formula	symmetry	case	measured	method	remark	theoretical band gap [eV]
Bi1 Cs1 Sn1	P6₃mc	(112̄0) facet, 9.2 Å film	-	LAK	-	0.49
Ga2 Mn1 O4	C2/m	(010) facet, 6.0 Å film	-	HSE06	not the ground state	2.56
Bi1 Ca2 F1	P4/nmm	(001) facet, 8.8 Å film	-	PBEsol	-	0.60
Sc3As2S	-	(10-10) film, about 10 Å thick ({211} on the underlying cubic axes), with In for the outermost Sc	-	PBEsol	-	0.00
Al2 B3 Ga1 N6	P31m	(101̄0) facet, 4.3 Å film	-	HSE06@PBE	-	3.22
Ir4 V1 W3	Imm2	-	-	PBEsol	-	0.00
Nb2 Pd1	Fmmm	(100) facet, 7.2 Å film	-	vdW-DF2	-	0.00
YNbSi	I4/mmm	(100) surface, 3.9 Å film	-	HSE06	-	0.00
As1 Bi4 Sb1 Y6	C2	-	-	r²SCAN	-	0.00
Ca6 Hf1 S6 Se2	Fm3̄m	-	-	LAK	-	2.92
Au6 Cu5	Immm	(001) facet, 11.8 Å film	-	r²SCAN	-	0.00
Ag1 In1 Te2	R3m	-	Ag1 In1 Te2 (I-42d): band gap = 0.99 eV (300 K, indirect, absorption)	r²SCAN	-	0.00
Ba1 Ge1 In1 Pd2	P4/nmm	(100) facet, 9.0 Å film	-	HSEsol	-	0.00
La1 P2 Rh2	I4/mmm	-	-	HISS	-	0.00
Pb3SnSe3Te	P4mm	(110) surface, 6.3 Å film	-	r²SCAN	-	1.04
Sb2S3	P-1	-	Sb2S3 (orthorhombic, Pnma): band gap = 1.7 eV (300 K)	LDA	-	1.67
Ba3 La1 Mg4	P4/mmm	(110) facet, 11.7 Å film	-	HSE06	-	0.00
Ag1 Cu1 Ga2 Se3 Te1	P1	-	-	HSE06	-	1.27
Al3 Au1 Ru2	P4/mmm	(110) facet, 6.5 Å film	-	r2SCAN+SOC	-	0.00
MgZn3S2Te2	Pmm2	-	-	HSE06	-	2.13
Fe4 Ge2 Yb1	P4₂/mnm	(100) facet, 7.1 Å film	-	HSE06	-	0.00
Pt1 Sb1 Sr1	P6̄m2	(112̄0) facet, 11.3 Å film	-	HSE06	-	0.00
Ir1 Sc1 Y1	Pnma	(001) facet, 4.3 Å film	-	vdW-DF-C09	-	0.00
B2 O9 S2	C2	sheet, 3 layers	-	HSE06+D3	-	9.37
La2Ir	P-3m1	-	-	r²SCAN	-	0.00
Br1 Cl1 I2 Zr1	C2	-	-	r2SCAN+D3(BJ)	-	2.40
MnCo2Ge	I4/mmm	-	MnCo2Ge (L21 Heusler, Fm-3m): band gap = 0 eV (metallic, no gap)	HSE12s	-	0.00
ordered Mg₀.₅Hg₀.₅Se	Cm	(010) facet, 8.6 Å film	-	HSE06	-	2.31
Ge1 Mn1 Ni4	C2/m	-	-	PBEsol	-	0.00
Al1 Cs6 Sb3	P2₁/m	(010) facet, 12.9 Å film	-	HSE12s	-	0.63
Hf1 Pt2 S3 Se3	Cm	sheet, 2 layers	-	r2SCAN+rVV10	-	0.68
URuB4	Cmmm	-	-	r²SCAN	-	0.00